DFT results

We ran DFT-PBE on AgInTe2 (P-4m2) and found that its volume is 35.1 Å³/atom. As measured, AgInTe2 (I-42d) has a volume of 33.02 Å³/atom (diffraction).
We ran DFT-PBEsol on Li4Ag2ZnSi (R3m) and found that its density of states within about 0.2 eV of the Fermi level is 0.254 states/eV per atom.
When ScHf2NbO8 (Cmm2) is calculated with DFT-r2SCAN (remark: doubtful: it includes the strain energy of another functional's geometry), the energy of formation is -3.56 eV/atom.
We ran DFT-PBEsol on B2 MgAg (Pm-3m) and found that its lattice constant a is 3.283 Å, its density is 6.202 g/cm³ and its mean distance to the nearest neighbour is 2.843 Å. When it is measured, a = 3.31 Å (CsCl type, 298 K) and the density is 6.013 g/cm³ (beta', single crystal, 350 K).
We ran DFT-r2SCAN on GaTe (R3m) and found that its calculated smallest direct gap is 0.900 eV. Experiment gives GaTe (P63/mmc) a smallest direct gap of 1.45 eV (film, optical transmission).
We ran DFT (LDA) on SnGeGaSb3S8 (Pm) and found that its density of states within about 0.4 eV of the Fermi level is 0.203 states/eV per atom.
When beta-InSe (ε_biax = -0.8% in the (0001) plane) is calculated with PBE+D3, the energy relative to the unstrained cell is 0.891 meV/atom and the mean in-plane stress, positive in tension is -0.609 GPa.
When MgGeN2 (P3m1) (at 2 GPa) is calculated with HSE06@PBE, the calculated smallest direct gap is 1.555 eV. When MgGeN2 (Pna21) is measured, the band gap is 4.28 eV (film, optical transmittance).
When Fe3Co2 (Fmmm) is calculated with DFT-PBEsol (remark: doubtful), the density of states within about 0.2 eV of the Fermi level is 1.187 states/eV per atom.
When Sn6ZnS7 (I-4m2) (fixed Cd6ZnS7 cell) is calculated with DFT (LDA), the mean distance to the nearest neighbour is 2.444 Å and the mean distance from the Sn site to its 4 nearest neighbours is 2.529 Å.
When Na3SbS3 (R3c) (at 6 GPa) is calculated with PET-OMat-S (machine-learned potential), the volume is 19.8 Å³/atom.
We ran DFT-PBEsol on PbSi5C3Ge3 (Pm) and found that its density of states within about 0.4 eV of the Fermi level is 0.177 states/eV per atom.
When AuCu3Sn4 (P2/m) (uniaxial strain ε = -1.5% along [100]) is calculated with vdW-DF-cx, the energy relative to the unstrained cell is 1.854 meV/atom and the uniaxial stress, positive in tension is -2.071 GPa.
When GeSiC2 (P-6m2) (uniaxial strain ε = -1% along [0001]) is calculated with PET-OMAD-S+D3(BJ) (machine-learned potential), the volume is 13.9 Å³/atom.
When Ga4Sb3As (P-43m) is calculated with DFT-PBE, the volume is 28.4 Å³/atom.
When zinc blende PbS is calculated with DFT-PBEsol, the volume is 34.9 Å³/atom. Measurements on PbS (Fm-3m) find a volume of 26.15 Å³/atom (diffraction).
When H2TeO3 (P1) (at 5 GPa) is calculated with DFT-PBEsol, the density is 5.243 g/cm³, the mean distance to the nearest neighbour is 1.248 Å and the change in volume is -14.62 %. In the lab, H2TeO3 (phase not stated) at ambient pressure shows a density of 3.05 g/cm³ (288 to 298 K).
We ran HSE06@PBE on WMoTe4 (P-6m2) (at 3 GPa) and found that its calculated smallest direct gap is 1.521 eV.
When rock salt VC is calculated with DFT-r2SCAN, the density of states within about 0.2 eV of the Fermi level is 0.532 states/eV per atom and the mean Fermi velocity is 4.968 10⁵ m/s.
We ran DFT-r2SCAN on Sn3Zn2CdS3Se3 (P31m) (remark: doubtful) and found that its hole mass (harmonic mean over directions) is 0.437 m_e.
When HfTi4NbC6 (P3m1) is calculated with DFT-PBEsol, the density is 7.059 g/cm³, the mean distance to the nearest neighbour is 2.179 Å, the lattice constant a is 3.101 Å, the lattice constant c is 15.11 Å and the mean distance from the Ti site to its 6 nearest neighbours is 2.170 Å.
We ran mBJ on Lu4Ti3O12 (R-3) (-3% biaxial (0001) strain at constant perpendicular cell length) (remark: doubtful) and found that its hole mass (harmonic mean over directions) is 2.268 m_e.
When Y2NiBiO7 (Imma) is calculated with PBE+U, the lattice constant a is 7.283 Å, the lattice constant b is 7.489 Å and the lattice constant c is 10.44 Å.
We ran DFT-PBEsol on TaWCrC (P-3m1) (uniaxial strain ε = +1.2% along [0001]) and found that its density of states within about 0.2 eV of the Fermi level is 0.830 states/eV per atom.